Calculated properties

Q: What does WC give for cubic K3Bi [Fm-3m]?
A: The calculated smallest direct gap is 0.291 eV.

Q: What does GW (G0W0@PBE) give for ordered Sc$_{0.5}$In$_{0.25}$Al$_{0.25}$N [Pmmm]?
A: The calculated smallest direct gap is 1.910 eV.

Q: What does HSE06 give for AgCl$_{4}$In [C2/m]?
A: The calculated smallest direct gap is 3.332 eV.

Q: What does GW (G0W0@PBE) give for ordered Sn$_{0.75}$Si$_{0.25}$O$_{2}$ [Immm]?
A: The calculated smallest direct gap is 3.254 eV.

Q: What does PBE give for ordered Sc$_{0.5}$Ga$_{0.5}$N [C2/m] (+1% biaxial strain in the (001) plane)?
A: The calculated smallest direct gap is 1.384 eV.

Q: What does LDA give for ordered Ga$_{1.5}$Al$_{0.5}$O$_{3}$ [Cm] (+3% biaxial strain in the (001) plane, other dimensions held)?
A: The calculated smallest direct gap is 1.803 eV.
Experimentally, Ga1.5Al0.5O3 (alloy, monoclinic beta, C2/m) has a band gap of 5.15 eV (film, XPS energy loss onset).

Task: estimate the HSE06@PBE result for I$_{4}$MgSr [R$\bar{3}$m].
Answer: calculated smallest direct gap 3.078 eV

Task: estimate the HSE06@PBE result for Cs2Cd2Cl3I3 [P-4m2].
Answer: calculated smallest direct gap 1.658 eV

Task: estimate the GLLB-SC result for BiLiSeTe [Pmn2$_{1}$].
Answer: calculated smallest direct gap 1.804 eV

Task: estimate the PBE result for HfO$_{6}$Zr$_{2}$ [P$\bar{3}$m1] (at 5 GPa).
Answer: calculated smallest direct gap 3.752 eV

Task: estimate the HSE03 result for cubic perovskite cesium zinc trifluoride.
Answer: calculated smallest direct gap 6.397 eV

Task: estimate the PBEsol result for Br$_{5}$CdClCs$_{2}$Sn [Amm2] (at 2 GPa).
Answer: calculated smallest direct gap 1.315 eV

Task: estimate the PBE0@PBE result for BaSrZr2O6 [P4/mmm].
Answer: calculated smallest direct gap 6.101 eV

Task: estimate the PBEsol0 result for cubic BTO (+2.25% shear strain between [001] and [110]).
Answer: calculated smallest direct gap 3.738 eV
As measured, unstrained BaTiO3 (Pm-3m) has a band gap of 3.41 eV (thermal gap from high-temperature equilibrium conductivity (above 600 C), conductivity minimum vs PO2).

Q: What does HSE06 give for ordered Ge$_{0.5}$Si$_{0.5}$O$_{2}$ [Cmmm] (+1.5% uniaxial strain along [100], other dimensions held)?
A: The calculated smallest direct gap is 4.217 eV.

Task: estimate the HSE06 result for titanium dioxide [P6$_{2}$22].
Answer: calculated smallest direct gap 5.074 eV
Measurements on TiO2 (anatase, I41/amd) find a smallest direct gap of 3.98 eV (experiment quoted from earlier work).